DFT results

With GGA-PBE, we obtain for Ni (space group Fd3̄m) an average DOS within approximately ±0.2 eV of the Fermi level of 2.122 states/eV per atom, a spin polarisation near the Fermi level of -72.16 % and a maximum atom-resolved spin moment of 0.650 μ_B. In the lab, Ni (Fm-3m) shows an ordered moment of 0.62 μB (for Ni, neutron scattering).
Calculations on ScInSiGeO7 (space group C2) (C2 order with 100% unlike pairs) with GGA-PBE yield a volume of 12.6 Å^3/atom.
Calculations on alpha-Li₂O (P = 16 GPa) with r²SCAN yield a volume of 7.0 Å^3/atom. In the lab, Li2O (Fm-3m) at ambient pressure shows a volume of 8.26 Å³/atom (diffraction).
With SevenNet-l3i5 (machine-learned potential), we obtain for NbZrC2 (space group R-3m) a volume of 12.2 Å^3/atom.
With GGA-PBEsol, we obtain for MnB₂VO₆ (space group R3̄) ([112̄0], [11̄00] shear strain component = +2.25%) an average DOS within approximately ±0.2 eV of the Fermi level of 0.432 states/eV per atom, a spin polarisation near the Fermi level of 100 %, a maximum atom-resolved spin moment of 4.107 μ_B, an elastic strain energy of 1.406 meV/atom and a τ of 2.261 GPa.
With optB88-vdW, we obtain for ReMoS₄ (space group R3m) (P = 1.5 GPa) an average DOS within approximately ±0.2 eV of the Fermi level of 0.706 states/eV per atom.
Calculations on CoNiAl (space group I4mm) with GGA-PBE yield an average DOS within approximately ±0.2 eV of the Fermi level of 1.417 states/eV per atom, an average electron speed at the Fermi level of 1.825 10⁵ m/s, a spin polarisation near the Fermi level of -62.84 % and a maximum atom-resolved spin moment of 0.978 μ_B.
With PBE0@PBE, we obtain for CdZnSn2O6 (space group R3) a calculated band gap E_g of 3.38 eV.